| formula | symmetry | case | method | remark | result | experimental value |
|---|---|---|---|---|---|---|
| cubic SZO | Pm-3m | pressure: 5 GPa | B3LYP | - | calculated band gap 5.3 eV | - |
| HfZr$_3$S$_2$Se$_6$ | Pm | uniaxial strain ε = +3% along [010] | PBE+D3(BJ) | - | calculated band gap 0.2 eV | - |
| TiPtSi | Pnma | (001) biaxial strain, ε = -3% | GGA-PBEsol | - | lowest optical phonon at the zone centre (negative if imaginary) 87.27 cm⁻¹ | - |
| SrMnF5 | P212121 | - | PBE+U | - | formation energy -3.4 eV per atom | - |
| V2NiSi6 | Immm | - | GGA-PBEsol | - | volume 14 Å³ per atom | - |
| CdSc$_2$S$_4$ | I-4 | - | WC | without LO-TO splitting | highest zone-center phonon frequency 362 cm⁻¹ | - |
| Sn$_2$BiTaO$_6$ | Pmm2 | - | rev-vdW-DF2 | - | mean electron effective mass 0.61 electron masses | - |
| InB$_3$Al$_2$N$_6$ | P3m1 | - | HSE06 | - | calculated band gap 1.8 eV | - |
| Hf$_2$TaTiSi$_4$ | Pm | - | GGA-PBEsol | - | density of states within about 0.2 eV of the Fermi level 0.415 states/eV per atom | - |
| cubic double perovskite Cs$_2$InSbBr$_6$ | - | (111) biaxial strain, ε = -2% | GGA-PBEsol | - | energy relative to the unstrained cell 1.643 meV/atom; mean in-plane stress, positive in tension -0.321 GPa | - |
| CsBe$_3$CoF$_9$ | P-6c2 | - | PBE+U | - | lattice constant a 6.917 Å; lattice constant c 9.842 Å | - |
| spinel tricobalt tetroxide | - | pressure: 3 GPa | GGA-PBE | - | lattice constant a 8.057 Å; density 6.117 g/cm³; mean distance to the nearest neighbour 1.918 Å; shortest distance from Co to its first shell of neighbours 1.918 Å; longest distance from Co to its first shell of neighbours 1.919 Å; change in volume -1.382 % | Co3O4 (Fd-3m) at ambient pressure: density 6.07 g/cm³ (288 to 298 K); Co3O4 (cubic spinel, Fd-3m) at ambient pressure: a = 8.084 Å (powder XRD) |
| MoAl | Cmmm | - | r²SCAN | - | volume 15 Å³ per atom | - |
| GaNiO$_3$ | R-3 | - | GGA-PBEsol | not the ground state; doubtful: the run may have ended in a false, metastable or unconverged electronic or spin state | density of states within about 0.2 eV of the Fermi level 0.721 states/eV per atom; largest spin moment on one atom 0.705 μB | - |
| MgInCH | P4/mmm | - | GGA-PBEsol | - | formation energy 0.5 eV per atom | - |
| 1T-tin diselenide | - | +1.8% shear deformation between [1-100] and [0001] | r2SCAN+D3(BJ) | without LO-TO splitting | highest zone-center phonon frequency 251 cm⁻¹ | - |
| BaSrRu$_2$O$_6$ | Amm2 | (010) biaxial strain, ε = +1% | LDA | - | density of states within about 0.2 eV of the Fermi level 0.626 states/eV per atom | - |
| half-Heusler ScPdSb | - | - | rev-vdW-DF2 | - | shear modulus (Hill average) 46.76 GPa; Young's modulus (Hill average) 122.1 GPa; elastic constant C11 152.9 GPa; elastic constant C12 80.74 GPa; elastic constant C44 55.62 GPa | - |
| ScZnAlO$_4$ | R3m | (0001) biaxial strain, ε = -1% | rigid-ion Morse (force field) | - | energy relative to the unstrained cell 2.061 meV/atom; mean in-plane stress, positive in tension -3.163 GPa | - |
| Al$_4$PAs$_3$ | P-43m | - | GGA-PBEsol | - | lattice constant a 5.627 Å; density 3.389 g/cm³; mean distance to the nearest neighbour 2.415 Å; shortest distance from Al to its first shell of neighbours 2.393 Å; longest distance from Al to its first shell of neighbours 2.451 Å | - |
| Y$_2$Sc$_4$InN$_7$ | R3m | - | GGA-PBEsol | doubtful: it includes the strain energy of another functional's geometry | formation energy -1.9 eV per atom | - |
| Pt$_3$PdGeSi$_3$ | Pm | - | GGA-PBE | - | volume 16 Å³ per atom | - |
| InGa$_2$PSb$_2$ | Imm2 | [100] axis strained by +2.4%, remaining dimensions unchanged | SevenNet-0 (machine-learned potential) | - | energy relative to the unstrained cell 3.311 meV/atom; uniaxial stress, positive in tension 1.482 GPa | - |
| Li3AlH6 | R-3 | +1% uniaxial strain along [0001] | MS2 | - | mean electron effective mass 0.67 electron masses | - |
| Sc$_5$YN$_6$ | P4/mmm | - | PET-OMat-S+D3(BJ) (machine-learned potential) | - | elastic constant C44 151.2 GPa; Poisson's ratio (Hill average) 0.188; longitudinal speed of sound in a polycrystal 9.192 km/s; transverse speed of sound in a polycrystal 5.696 km/s; elastic Debye temperature 821.2 K | - |
| Cd2TeSe | Cm | +3% uniaxial strain along [010], other dimensions held | r2SCAN+D3(BJ) | - | hole mass (harmonic mean over directions) 0.233 m_e | - |
| LiBiTiSnO$_6$ | R3 | uniaxial strain ε = +0.75% along [11-20] | GGA-PBEsol | - | energy relative to the unstrained cell 0.287 meV/atom; uniaxial stress, positive in tension 0.945 GPa | - |
| RuCoPtAg | Pmmm | - | GGA-PBEsol | - | net magnetic moment 0.8 μB per atom | - |
| TaNbN$_2$ | P-6 | - | PET-OMAD-S (machine-learned potential) | - | formation energy -1.3 eV per atom | - |
| CaTi$_2$SnO$_6$ | P4/mmm | - | GGA-PBEsol | doubtful | hole mass (harmonic mean over directions) 0.772 m_e | - |
| iron(II) iodide | - | two-dimensional (2D) nanosheet, uniaxial strain of -1% parallel to the shortest primitive vector | GGA-PBEsol | - | work function 4.8 eV | - |
| Sc2In3AlN6 | Cm | - | GGA-PBE | - | lattice constant a 16.72 Å; lattice constant b 3.218 Å; lattice constant c 5.585 Å; density 6.391 g/cm³; mean distance to the nearest neighbour 2.222 Å; β of the conventional cell 109.4 ° | - |